According to RPA@r²SCAN, fluorite-type F₂Sr (initial structure: Pnma) (remark: doubtful: a label or description may not fit the structure that was computed) has an enthalpy of formation of -4.19 eV per atom. When it is measured, the formation enthalpy is -290.9 kcal/mol (CaF2 type, 298 K).
At the GGA-PBEsol level, AuCaSb (P6₃mc) shows a lattice parameter along the a axis of 4.649 Å, a length of lattice vector c of 7.611 Å, a density ρ of 8.363 g/cm^3 and an average nearest-neighbor distance of 2.864 Å.
According to HSE06 hybrid DFT, Sc4TiNbIn6 (I4/mmm) has a mean density of states in a window of roughly ±0.4 eV centred on E_F of 0.377 states/eV per atom, a spin polarization around the Fermi energy of 35.09 % and a largest local magnetic moment (spin contribution) of 1.062 Bohr magnetons.
At the TASK level, chalcopyrite As₂BeSi shows a calculated bandgap of 1.78 eV.
According to r²SCAN+D3(BJ), BrClLuS₂Sc (Pmm2) has an enthalpy of formation of -2.38 eV per atom.
According to TM, BaRu (P6₃/mmc) has a mean density of states in a window of roughly ±0.2 eV centred on E_F of 1.508 states/eV per atom and an avg. Fermi velocity v_F of 3.340 10⁵ m/s.
At the DFT-LDA level, CO₂ (C2/c) shows a minimum optical phonon frequency ω_min at the Γ point (imaginary modes negative) of 45.85 cm-1.
At the mBJ level, ordered Cd₀.₇₅Zn₀.₂₅O (Pm) (sheared by +5.4% between the [001] and [010] axes) shows a calculated bandgap of 1.62 eV. Measurements on unstrained Cd0.75Zn0.25O (alloy, Fm-3m) find an optical gap of 2.8 eV.
At the r2SCAN meta-GGA level, Ga₃NO₃ (R3̄m) (remark: without LO-TO splitting) shows a top zone-centre optical mode of 788 cm-1.
According to HSE06 hybrid DFT, Ti₃W₅ (Cmmm) (remark: without LO-TO splitting) has a top zone-centre optical mode of 293 cm-1.
At the GGA-PBEsol level, YRuO3 (Pnma) (+1.6% biaxial strain in the (010) plane) shows a mean density of states in a window of roughly ±0.4 eV centred on E_F of 0.585 states/eV per atom, a spin polarization around the Fermi energy of -29.33 %, a largest local magnetic moment (spin contribution) of 0.553 Bohr magnetons, a total energy per atom referenced to zero strain of 6.706 meV per atom and an average in-plane stress (tensile positive) of 5.858 GPa. As measured, unstrained YRuO3 (Pnma) has an ordered moment of 0.33 μB (for Ru, 1.7 K, neutron powder diffraction).
At the evGW@r²SCAN level, Se₃Sn₂TeZn₂ (Cm) shows a calculated bandgap of 0.67 eV.
According to HSE06 hybrid DFT, Cd₄MnSeTe₄ (R3m) (remark: not the ground state) has an average volume per atom of 33.5 Å³/atom.
At the r2SCAN meta-GGA level, As₄Pb₃ (P4̄3m) shows a density ρ of 7.180 g/cm^3, an average nearest-neighbor distance of 2.745 Å, a lattice parameter along the a axis of 5.973 Å and a Pb-site bond length averaged over the 4 nearest neighbours of 2.745 Å.
According to GGA-PBEsol, AgLuSSe (R3̄m) has a G_VRH of 18.71 GPa, a VRH-averaged elastic modulus E of 51.74 GPa, an elastic stiffness coefficient c11 of 92.80 GPa, an elastic stiffness coefficient c12 of 72.70 GPa and an elastic stiffness coefficient c13 of 57.43 GPa.
According to r2SCAN meta-GGA, PtSb₂Zr₆ (P6̄2m) (+3.6% equibiaxial strain in (112̄0)) has a strain component in the direction normal to (112̄0) of -2.935 %.
According to PET-MAD-S 1.6 (machine-learned potential), TiNbAl4 (F-43m) (remark: without LO-TO splitting) has a top zone-centre optical mode of 577 cm-1.
According to r2SCAN meta-GGA, HfSc3Ti4P4 (I4mm) has an average volume per atom of 16.4 Å³/atom.
According to GGA-PBEsol, Ga₂GdIr₂ (I4/mmm) (under uniaxial strain of -1% in the [001] direction) has a lattice parameter along the a axis of 4.211 Å, a length of lattice vector c of 9.873 Å, a density ρ of 12.92 g/cm^3, an average nearest-neighbor distance of 2.599 Å, a shortest Ir nearest-neighbour distance of 2.447 Å and a d_max from Ir to its first coordination shell of 2.447 Å.
At the r2SCAN meta-GGA level, Ti3Co2Ir3 (P-62m) (remark: doubtful) shows a mean density of states in a window of roughly ±0.2 eV centred on E_F of 0.823 states/eV per atom.
At the DFT-LDA level, Al₄As₂InP₃ (I4̄m2) shows an electron band mass of 0.37 m_0.
At the PET-OMAD-S (machine-learned potential) level, Al₃As₃In₅P₅ (P3m1) shows an average volume per atom of 24.4 Å³/atom.
According to r2SCAN meta-GGA, LiNi2Au9 (P-3m1) has an enthalpy of formation of -0.06 eV per atom.
According to GGA-PBEsol, AlHRbSb (R3m) (remark: without LO-TO splitting) has a top zone-centre optical mode of 1555 cm-1.